cubic Na3PSe4 (I-43m): theory against experiment

### Lattice constant a
| source | value | notes |
|---|---|---|
| PBEsol | 7.237 Å | calculated |
| r2SCAN | 7.309 Å | calculated |
| HSE06 | 7.325 Å | calculated |
| PBE | 7.385 Å | calculated |
| expt. | 7.309 Å | powder |